GFN1-xTB (tight binding) gives ZrTi₃O₈ (C222) (uniaxial ε_[001] = +2%, ε⊥ = 0) a theoretical minimum direct band gap of 1.717 eV.
RPBE predicts that Ga2AlPAs2 (Imm2) has an electron effective mass m* of 0.07 m_0.
GGA-PBEsol gives VCrSe₂ (C2/m) (+1% equibiaxial strain in (001)) a theoretical electronic band gap of 0.0 eV.
DFT-LDA predicts that Mo2SSe2Te (P3m1) (P3m1 order with 4% unlike pairs) (remark: doubtful: it includes the strain energy of another functional's geometry) has an energy relative to the P3m1 ordering with 31% unlike pairs of -2.493 meV/atom.
GGA-PBE predicts that ScIn₃C₃ (P6₃/mmc) has a Hill-averaged shear modulus GH of 67.18 GPa, an E_VRH of 167.8 GPa, a single-crystal elastic constant C11 of 234.2 GPa, a single-crystal elastic constant C12 of 103.0 GPa and a single-crystal elastic constant C13 of 51.53 GPa.
r²SCAN predicts that BiSbS₃ (R3m) has a mass per unit volume of 5.790 g/cm3, an average nearest-neighbor distance ⟨dNN⟩ of 2.658 Å, an a of 3.890 Å, a cell length c of 28.03 Å and an average nearest-neighbor distance at the 6-coordinate S site of 2.886 Å.
GGA-PBE gives V₆GaPb (Pm-3) a theoretical electronic band gap of 0.0 eV.
GGA-PBEsol gives 4H-silicon carbide (P6₃mc) (initial space group P63mc, form 1) a theoretical electronic band gap of 2.1 eV. Experiment gives it a band gap of 3.26 eV (4H polytype).
PBE+U gives KFe₂F₇ (Cmmm) an E_form of -2.7 eV/atom.
r2SCAN+rVV10 predicts that Hf₃S₄Se₂ (P-3m1) (+1.5% shear deformation between [0001] and [1-100]) has a theoretical electronic band gap of 0.4 eV.
PET-OMat-S+D3(BJ) (machine-learned potential) gives KH₂PO₃S (Cm) (+2% equibiaxial strain in (100)) a volume per atom of 14 Å3/atom. In experiments on unstrained KH2PO3S (Cm), the volume is 14.40 Å³/atom (293 K, diffraction).
PBE+U gives Co₃Fe₂VO₈ (R-3m) a net spin moment of 0.0 μB/atom.
r²SCAN predicts that Ti₃Mn₃InP (Amm2) (constrained to the Ti₃Mn₃InAs lattice) (remark: doubtful) has a N(E) within ~0.2 eV of EF of 0.636 states/eV per atom, a spin polarisation near the Fermi level of -1.99 % and a highest spin moment of any atom of 3.230 Bohr magnetons.
GGA-PBE gives hafnium monocarbide (P6₃/mmc) a volume per atom of 15 Å3/atom.
GGA-PBEsol predicts that MnFeGe₄ (I422) (-2% equibiaxial strain in (100)) has a cell length c of 4.805 Å, a mass per unit volume of 8.206 g/cm3, an average nearest-neighbor distance ⟨dNN⟩ of 2.461 Å, a distance from germanium to the closest atom in its first coordination shell of 2.490 Å, a maximum distance from Ge to its first-shell neighbors of 3.145 Å and a strain perpendicular to the (100) plane of 0.936 %.
GGA-PBEsol predicts that SnSi₂ (P6/mmm) has a volume per atom of 20 Å3/atom.
r2SCAN+rVV10 gives zinc-blende indium(III) phosphide (F-43m) ([111] axis strained uniaxially by -1%) an electron effective mass m* of 0.08 m_0. Measurements on unstrained InP (zincblende, F-43m) find an electron mass of 0.078 m_e.
GGA-PBE predicts that BaPbOS (R3m) (remark: doubtful) has a cell length c of 20.47 Å.
GGA-PBEsol predicts that BaNi2GeAs (Cm) has a volume per atom of 20 Å3/atom.
DFT-LDA predicts that PtTe (R-3m) has a volume per atom of 22 Å3/atom. When it is measured, the volume is 22.65 Å³/atom (diffraction).
r²SCAN predicts that KNa2NiF5 (P4/mbm) has a highest spin moment of any atom of 1.720 Bohr magnetons.
HSE06@PBE gives MgZn4CdO6 (P3m1) (-0.8% biaxial strain in the (0001) plane) a theoretical electronic band gap of 1.9 eV.
GGA-PBE predicts that wurtzite tin carbide (+1.5% equibiaxial strain in (0001)) has a lowest optical-branch frequency at the BZ center (negative for an imaginary mode) of 98.62 cm^-1.
GGA-PBE gives SnAl2 (Immm) (+1.6% biaxial strain in the (010) plane, other dimensions held) an average nearest-neighbor distance ⟨dNN⟩ of 2.942 Å, a distance from aluminum to the closest atom in its first coordination shell of 2.851 Å and a maximum distance from Al to its first-shell neighbors of 3.263 Å.